Calculated properties

At the PBEsol level, Pt2SiGe3 (No. 6) shows a K0 of 139 GPa.
According to r2SCAN, TaMo7 (No. 123) has an a-axis length of 4.478 Å, a unit cell dimension c of 6.337 Å, a theoretical density of 11.14 g/cm³ and a mean distance to the closest neighbouring atom of 2.737 Å.
At the HSE12 level, NbAs (No. 187) shows a theoretical energy gap of 0.00 eV. Experiment gives NbAs (I41md) a band gap of 0 eV (a metal, no gap).
At the PBEsol level, La2Au2S5O (No. 1) shows a K0 of 63 GPa.
According to optB88-vdW, SrCaS6 (No. 81) (remark: doubtful) has a reciprocal of the direction-averaged inverse hole effective mass of 1.291 m_e.
At the PBEsol level, Hf2GaC (No. 166) (using the Ti2GaC cell parameters) shows a (ρλ)_ab of 11.25 10⁻¹⁶ Ω m² and a ρλ product along [001] of 19.61 10⁻¹⁶ Ω m².
At the PBEsol level, Ti2NP (P63/mmc) shows a formation energy from the elements of -1.59 eV/atom.
At the r2SCAN level, Au2InScSe3S (No. 1) (remark: without LO-TO splitting) shows a top zone-centre optical mode of 341 cm^-1.
At the PBEsol level, CsRbH4N2 (No. 6) (+3% biaxial strain parallel to (001), zero out-of-plane strain) shows a strain energy Es of 1.898 meV per atom and an average of the two in-plane principal stresses (tension taken as positive) of 0.444 GPa.
According to rVV10, AsSeCl (P3m1) has a lowest zone-center optical phonon frequency (negative if imaginary) of 97.75 cm^-1.
According to SG4, Cd7ZnSe8 (P3m1) has a formation energy from the elements of -0.53 eV/atom.
According to vdW-DF3-opt1, ZrCuGe2 (No. 129) has a density of states within about 0.2 eV of the Fermi energy of 0.422 states/eV per atom.